Q: What does PET-OMat-S (machine-learned potential) give for Bi1 O6 Sb1 Sr1 [P312] ([11-20] axis strained uniaxially by +1.5%)?
A: The volume is 16.0 Å³/atom.

Q: What does PBEsol give for CaCuBiTe3 [P21/m] (remark: doubtful)?
A: The directionally averaged hole effective mass (harmonic mean) is 0.632 m0.

Task: estimate the AM05 result for Ag3 Al2 La1 [Cmmm].
Answer: volume 19.6 Å³/atom
Experimentally, Ag3 Al2 La1 (P6/mmm) has a volume of 20.21 Å³/atom (diffraction).

Task: estimate the PBEsol result for LaInF6 [Fm-3m].
Answer: Voigt–Reuss–Hill shear modulus 26.10 GPa, Young's modulus (Voigt–Reuss–Hill average) 70.24 GPa, stiffness matrix element C11 191.8 GPa, stiffness matrix element C12 17.70 GPa and stiffness matrix element C44 8.01 GPa